Simulation summary

Calculations on Pt2SiGe2 [R3m] with r2SCAN yield an E_f of 0.06 eV/atom. Calculations on double perovskite strontium copper tungstate with MACE-MPA-0 (machine-learned potential) yield an atomic volume of 12.9 Å^3/atom. Experiment gives it a volume of 12.32 Å³/atom (diffraction). With HSE06+D3(BJ), we obtain for monoclinic SeOCl2 [P2_1/m] (at a pressure of 1 GPa) a computed E_g of 3.80 eV. Calculations on hexagonal Al3MnZr3Si2 [P-62m] with PBEsol yield a lowest zone-center optical phonon frequency (negative if imaginary) of 134.2 cm^-1. With PBEsol, we obtain for tetragonal Al3Ag4 [I4mm] (biaxially strained by +2.4% in the (001) plane) an average DOS within approximately ±0.2 eV of the Fermi level of 0.402 states/eV per atom and an average in-plane stress (tensile positive) of 1.408 GPa. Calculations on Cs2HI [P4/mbm] with MS2 yield a directionally averaged hole effective mass (harmonic mean) of 3.650 m₀. Calculations on trigonal Pb2V3TiGe2 [P3m1] with PBEsol yield an atomic volume of 18.0 Å^3/atom. Calculations on tetragonal Tl8RhU2 [P4/mmm] with PBEsol yield a net magnetization of 0.40 Bohr magnetons per atom. Calculations on trigonal CoRu5Mn2 [P3m1] with SevenNet-l3i5 (machine-learned potential) (remark: without LO-TO splitting) yield a highest Γ-point phonon frequency of 459 cm^-1. With r²SCAN+D3(BJ), we obtain for trigonal Sn4VTe10 [P-3m1] (-3% [11-20] uniaxial strain) (remark: doubtful: it relaxed to a cell whose proportions differ from the given one's by over 8%) an atomic volume of 30.9 Å^3/atom. With RPA@r²SCAN, we obtain for monoclinic HBr3 [P2_1/m] (remark: doubtful: it includes the strain energy of another functional's geometry) an E_f of -0.21 eV/atom. With r2SCAN, we obtain for tetragonal barium yttrium tantalate [P4/mmm] a calculated density of 6.972 g/cm3, a mean distance to the closest neighbouring atom of 2.217 Å, a unit-cell parameter a of 4.236 Å, a unit-cell parameter c of 8.501 Å and a ⟨d⟩ from the Y site to its 6 NNs of 2.188 Å. Calculations on monoclinic AlMg [C2/m] with MS0 yield an average DOS within approximately ±0.2 eV of the Fermi level of 0.386 states/eV per atom. Calculations on Pt5Ni3 [P4/mmm] (spins alternating (110) planes) with r2SCAN yield a net magnetization of 0.00 Bohr magnetons per atom. With PBEsol, we obtain for monoclinic InNi2 [C2/m] (at the lattice parameters of Cu2In) a mean distance to the closest neighbouring atom of 2.525 Å and a ⟨d⟩ from the Ni site to its 12 NNs of 2.718 Å. With RPA@r²SCAN, we obtain for tetragonal LaZn2Si2 [P4/mmm] an E_f of -0.36 eV/atom. With PBEsol, we obtain for tetragonal Mg4Y3Sr [P4/mmm] a calculated density of 3.306 g/cm3, a mean distance to the closest neighbouring atom of 3.298 Å, a unit-cell parameter a of 5.456 Å, a unit-cell parameter c of 7.620 Å and a ⟨d⟩ from the Y site to its 8 NNs of 3.308 Å. Calculations on triclinic RbB3S5 [P1] (at the lattice parameters of KB3S5) with r2SCAN yield a computed E_g of 2.84 eV. Calculations on monoclinic SbGaCl6 [C2] with HSE06+D3 yield a computed E_g of 3.91 eV. Calculations on SnAl2O4 [Cmcm] with DD-r²SCANH yield a computed minimum direct band gap of 3.192 eV. Calculations on rhombohedral Ta2SrBa2O8 [R-3m] with evGW0@PBEsol yield a computed minimum direct band gap of 6.243 eV. Calculations on LiHg2AlSe4 [I-4] with PET-OMat-S+D3(BJ) (machine-learned potential) yield a K_0 of 44 GPa. Calculations on tetragonal InPd5Hf4 [P4/mmm] with PBEsol yield an average DOS within approximately ±0.2 eV of the Fermi level of 0.782 states/eV per atom, a G_H of 34.32 GPa, a VRH Young's modulus of 95.50 GPa, an elastic stiffness c11 of 174.5 GPa, an elastic stiffness c12 of 128.9 GPa and an elastic stiffness c13 of 133.5 GPa. Calculations on Rh3CuAl2 [P3m1] with MACE-MPA-0 (machine-learned potential) yield an elastic stiffness c44 of 62.98 GPa, a polycrystalline Poisson's ratio ν (Hill average) of 0.311, a longitudinal acoustic velocity (polycrystalline average) of 5.420 km/s, a v_t (polycrystal) of 2.841 km/s and an elastic Debye temperature θ_D of 393.4 K.